DFT results

SnVNb₂(010) surface [Ama2], 7.3 Å thick by r²SCAN -> computed VBM–CBM gap 0.0 eV
Ga₄TlRb₃Se₄Te₄ [C222] by HSE06@PBE -> computed VBM–CBM gap 2.0 eV
3C-SiC(110) surface, 12.3-Å-thick slab passivated with hydrogen by GLLB-SC -> computed VBM–CBM gap 3.1 eV [experiment: bulk SiC (3C, F-43m): band gap = 2.3 eV (indirect)]
Hg₂AsI(11-20) surface [R3m], 8.9 Å thick by LDA -> computed VBM–CBM gap 1.2 eV
GaInSe₂ [P1] by PBE+D2 -> computed VBM–CBM gap 0.7 eV
Al₅GaAs₂P₄ [Cm] by LDA -> computed VBM–CBM gap 0.0 eV
MgS₂ [R-3m] by r2SCAN+D4 -> computed VBM–CBM gap 1.4 eV
SnHfO₄ [Cmmm] by HSE06@PBE -> computed VBM–CBM gap 3.9 eV
Mo₂SeTe₃ [P2₁/m] by HSEsol -> computed VBM–CBM gap 1.1 eV
beta-quartz GeO₂ [P6₂22] by B3LYP -> computed VBM–CBM gap 5.1 eV [experiment: GeO2 (rutile, P42/mnm): band gap = 4.6 eV]
TiSiO4 [P2] by PBEsol0 -> computed VBM–CBM gap 6.3 eV
YLuO3 [C2/m] by PBEsol -> computed VBM–CBM gap 4.1 eV
LiGaCl4 [C2/m], sheet, 1 layer by PBE+D3(BJ) -> computed VBM–CBM gap 3.2 eV
In₂Zn₄AgCuSe₈ [Amm2] by PBEsol0 -> computed VBM–CBM gap 2.1 eV
GeSiO4 [Cmmm], (010) surface, 9.3 Å film by HSEsol -> computed VBM–CBM gap 3.5 eV
WNbS₂TeSe, 2D slab by PBEsol -> computed VBM–CBM gap 0.0 eV
In2AlSb3 [I-4m2], (100) surface, 4.6 Å film by HSE06@PBE -> computed VBM–CBM gap 1.6 eV
Pb₃SSeTe(11-20) surface [P3m1], 8.7 Å thick by HSE06@PBE -> computed VBM–CBM gap 1.6 eV
MoWP₂I₂ [Pmc2₁] by r2SCAN+D3(BJ) -> computed VBM–CBM gap 0.0 eV
6R-PbI₂, 2D slab, 1-layer-thick film by HSE06 -> computed VBM–CBM gap 3.3 eV [experiment: PbI2 (P63mc): optical gap = 2.58 eV (nanostructure, 3 layers, 3 nm, 4 K, exciton photoluminescence peak wavelength)]
Sn₂RbKO₃ [R-3m] by PW91 -> computed VBM–CBM gap 1.1 eV
Al₂GaInSb₄ [Cm] by HSEsol -> computed VBM–CBM gap 0.6 eV
GeSi₂(100) surface [C2/m], 17.5-Å-thick slab passivated with hydrogen by HSE06 -> computed VBM–CBM gap 1.4 eV
SnTiCa₂O₆ [R3] by r2SCAN+rVV10 -> computed VBM–CBM gap 3.7 eV
2H-AlP(10-10) surface, 6.7 Å thick by PBE+D3(BJ) -> computed VBM–CBM gap 1.8 eV [experiment: bulk AlP (F-43m): band gap = 2.45 eV (300 K, indirect)]
Pb₃CaI₈ [P-3m1], 2D slab, 2 monolayers by HSE06@PBE -> computed VBM–CBM gap 3.4 eV
BiLi₃(0001) surface [P6₃/mmc], 12.8 Å thick by PBE+D3(BJ) -> computed VBM–CBM gap 0.7 eV [experiment: bulk BiLi3 (Fm-3m): band gap = 0.7 eV (thermal gap)]
Hg2SeTe [P3m1], (11-20) surface, 9.1 Å film by HSE06 -> computed VBM–CBM gap 1.3 eV
AlInPSb(11-20) surface [P3m1], 8.5 Å thick by PBE -> computed VBM–CBM gap 0.9 eV
In2GaAl3P3As3 [Cm], (010) surface, 18.2 Å film by WC -> computed VBM–CBM gap 1.1 eV
CoTe2 [P-3m1], sheet, 2 layers by LDA -> computed VBM–CBM gap 0.0 eV [experiment: bulk CoTe2 (Pnnm): band gap = 0 eV (a metal, no gap)]
CaV2As2 [P-3m1] by PBEsol -> computed VBM–CBM gap 0.0 eV